DFT results

DFT (r2SCAN) gives CrAlIn2S6 in C2/c an electric field gradient Vzz at In of -7.07 ×10²¹ V/m², an electric field gradient asymmetry η at the indium nucleus of 0.79, an In quadrupolar coupling magnitude of 132 MHz, a highest NQR transition frequency for In of 20.8 MHz, an electric field gradient Vzz at Al of -1.20 ×10²¹ V/m² and an electric field gradient asymmetry η at the aluminum nucleus of 0.07.
DFT (r2SCAN) gives ZnMoTi3 in Cmcm a Zn quadrupolar coupling magnitude of 0.297 MHz and a highest NQR transition frequency for Zn of 0.081 MHz.
DFT (r2SCAN) gives AuCu14Ge in Amm2 a Cu 3d partial density of states at the Fermi level per eV per Cu atom of 0.11, an Au 5d partial density of states at the Fermi level per eV per Au atom of 0.11, a Ge 4s partial density of states at the Fermi level per eV per Ge atom of 0.085 and a Ge 4p partial density of states at the Fermi level per eV per Ge atom of 0.53.
r2SCAN+rVV10 predicts that LiAcSnSe3 in P21/m has an E above hull of 74 meV/atom, an atomization energy per atom of 4.27 eV per atom, a mass density of 5.83 g cm⁻³ and a SOC-corrected formation energy of -1.427 eV per atom.
r2SCAN shifted to the HSE06 gap predicts that defect chalcopyrite Ga2CdS4 has a RI at 589 nm (polarization ⊥ c) of 2.42 and a refractive index at 589 nm for light polarized along c of 2.40. Experiment gives it a refractive index of 2.3 (single crystal, at 500 nm, in the basal plane) and a refractive index of 2.3 (in the basal plane).
r2SCAN+rVV10 predicts that Pb2CaAs2 in R-3m has a mean atomic volume of 28.4 Å^3/atom.
DFT (r2SCAN) gives Sc2ZrCu4Si4 in Immm a bare conduction-electron plasma energy Ep of 3.23 eV, a lowest bare plasma energy over all polarisations of 2.86 eV, a lowest plasmon energy of 17.22 eV, an absorptance averaged over the solar spectrum in the opaque limit of 48 %, a luminous transmittance of a 10 nm thick film of 20 % and a hyperbolic bandwidth of 0.00 eV.
DFT (r2SCAN) gives SrAgGa3 in Cmcm a plasma frequency of 5.17 eV, a vF,rms of 8.38 ×10⁵ m/s, a resistivity–mean free path product (ρλ) of 16.2 ×10⁻¹⁶ Ω m², a lowest plasma frequency ωp of 4.85 eV, a maximum Drude plasma frequency of 5.59 eV and a resistivity scaling figure of merit ρλ for the best axis of 14.2 ×10⁻¹⁶ Ω m².